{"compound": "β-iron disilicide", "method": "rVV10", "computed bandgap energy [eV]": 0.7, "expt.": "band gap = 0.86 eV (β, quasidirect)"}
{"compound": "CdSiP2", "space_group": "I-42d", "system": "on the r2SCAN structure", "method": "TASK", "computed bandgap energy [eV]": 2.1, "expt.": "band gap = 2.2 eV (chalcopyrite, 298 K)"}
{"compound": "CsTbCdSe3", "space_group": "Cmcm", "system": "structure from r2SCAN with the rVV10 vdW correction", "method": "HSE06", "remark": "4f levels left out", "computed bandgap energy [eV]": 3.1, "expt.": "band gap = 2.67 eV (single crystal, (010) face)"}
{"compound": "BaGd2CuO5 (Gd-211)", "space_group": "Pnma", "method": "B3LYP", "computed bandgap energy [eV]": 3.5}
{"compound": "chalcopyrite cadmium silicon diarsenide", "space_group": "I-42d", "method": "HSEsol", "computed bandgap energy [eV]": 1.5, "expt.": "band gap = 1.6 eV (chalcopyrite, 298 K)"}
{"compound": "Tl2Hg3Se4", "space_group": "C2/c", "system": "structure from r2SCAN with the rVV10 vdW correction", "method": "PBEsol-1/2", "computed bandgap energy [eV]": 1.9, "expt.": "optical gap = 1.57 eV (at an unstated temperature)"}
{"compound": "Mg2Si", "space_group": "Fm-3m", "method": "r²SCAN+D4", "computed bandgap energy [eV]": 0.4, "expt.": "band gap = 0.77 eV (antifluorite, 0 K, indirect)"}
{"compound": "Rb3Ta2AsS11", "space_group": "Cc", "method": "HSE06", "computed bandgap energy [eV]": 2.9, "expt.": "optical gap = 2.21 eV (powder, electronic absorption spectroscopy)"}
{"compound": "beta-iron(II) sulphate", "method": "r²SCAN+U", "computed bandgap energy [eV]": 3.5}
{"compound": "B1 rubidium chloride", "system": "structure from r2SCAN with the rVV10 vdW correction", "method": "mBJ", "computed bandgap energy [eV]": 8.2, "expt.": "band gap = 8.5 eV (NaCl structure)"}
{"compound": "alpha-Cd3P2", "space_group": "P42/nmc", "method": "r²SCANh", "computed bandgap energy [eV]": 0.8, "expt.": "band gap = 0.55 eV (tetragonal, low (cryogenic) temperature)"}
{"compound": "AgTe", "space_group": "Pnma", "system": "on the r2SCAN+rVV10 structure", "method": "HLE17", "computed bandgap energy [eV]": 0.5, "expt.": "band gap = 0.73 eV (orthorhombic)"}
{"compound": "Sr2PbO4-type dicadmium stannate", "system": "structure relaxed at the r²SCAN level", "method": "G₀W₀@r²SCAN", "computed bandgap energy [eV]": 2.2}
{"compound": "Pb2NbO2(SeO3)2Cl", "space_group": "P21", "method": "HSE06", "computed bandgap energy [eV]": 3.6, "expt.": "Pb2NbO2(SeO3)2Cl (monoclinic): band gap = 3.67 eV"}
{"compound": "Li2In2SiS6", "space_group": "Cc", "system": "structure relaxed at the r²SCAN level", "method": "LC-ωPBE", "computed bandgap energy [eV]": 8.3, "expt.": "band gap = 3.61 eV (powder)"}
{"compound": "half-Heusler HfPdSn", "method": "HSE06", "computed bandgap energy [eV]": 0.6}
{"compound": "SnGeS3", "space_group": "P21/c", "system": "structure from r2SCAN with the rVV10 vdW correction", "method": "evGW0", "computed bandgap energy [eV]": 2.7, "expt.": "band gap = 2.23 eV"}
{"compound": "sanmartinite (zinc tungsten oxide)", "system": "structure relaxed at the r²SCAN level", "method": "r²SCAN0", "computed bandgap energy [eV]": 5.5}
{"compound": "EuTiO3 (europium(II) titanate)", "space_group": "Pm-3m", "method": "r²SCANh", "computed bandgap energy [eV]": 0.2}
{"compound": "CdI2-type zirconium(IV) selenide", "system": "structure from r2SCAN with the rVV10 vdW correction", "method": "G₀W₀@PBE", "computed bandgap energy [eV]": 1.2, "expt.": "band gap = 1.1 eV (1T)"}
{"compound": "Sr(OH)2 (strontium dihydroxide)", "space_group": "Pnma", "method": "r²SCAN+rVV10", "computed bandgap energy [eV]": 4.8}
{"compound": "LBO (LBO)", "system": "structure relaxed at the r²SCAN level", "method": "LC-ωPBE", "computed bandgap energy [eV]": 14.1, "expt.": "optical gap = 8.0 eV (single crystal, absorption edge at 155 nm)"}
{"compound": "LiEuPSe4", "space_group": "Ama2", "method": "r²SCAN+rVV10", "computed bandgap energy [eV]": 0.1, "expt.": "band gap = 2.0 eV"}
{"compound": "RbSb", "space_group": "P212121", "system": "on the r2SCAN+rVV10 structure", "method": "PBE0", "computed bandgap energy [eV]": 1.8, "expt.": "band gap = 0.88 eV"}
{"compound": "α-molybdic anhydride", "space_group": "Pnma", "method": "r²SCAN", "computed bandgap energy [eV]": 2.4, "expt.": "band gap = 3.0 eV (orthorhombic layered)"}
{"compound": "LaPO4 (lanthanum(III) phosphate)", "space_group": "P21/c", "method": "PBE0", "computed bandgap energy [eV]": 8.3, "expt.": "band gap = 8.7 eV"}
{"compound": "calcite-type vanadium(III) borate", "space_group": "R-3c", "system": "r2SCAN+U relaxed structure", "method": "r²SCAN0", "computed bandgap energy [eV]": 4.2}
{"compound": "β-magnesium molybdate", "method": "revTPSS", "computed bandgap energy [eV]": 3.8, "expt.": "optical gap = 4.97 eV (the energy at which the edge's Urbach tails converge, from 100 to 500 K, by optical absorption, on a single crystal)"}
{"compound": "Cs2HgSe2", "space_group": "Pbam", "system": "structure from r2SCAN with the rVV10 vdW correction", "method": "QSGW with the vertex", "computed bandgap energy [eV]": 4.0, "expt.": "optical gap = 3.0 eV (at an unstated temperature, by diffuse reflectance, on a powder)"}
{"compound": "hexagonal InGaO3", "space_group": "P63/mmc", "system": "structure relaxed at the r²SCAN level", "method": "r²SCAN with spin-orbit coupling", "computed bandgap energy [eV]": 2.2, "expt.": "InGaO3 (β-Ga2O3 type, C2/m): band gap = 3.3 eV (approximate)"}
{"compound": "RbAg2SbS4", "space_group": "P3221", "method": "HSEsol", "computed bandgap energy [eV]": 1.8}
{"compound": "CsSmCdSe3", "space_group": "Cmcm", "system": "structure from r2SCAN with the rVV10 vdW correction", "method": "G₀W₀@PBE", "remark": "4f levels left out", "computed bandgap energy [eV]": 3.3, "expt.": "band gap = 2.47 eV (single crystal, (010) face)"}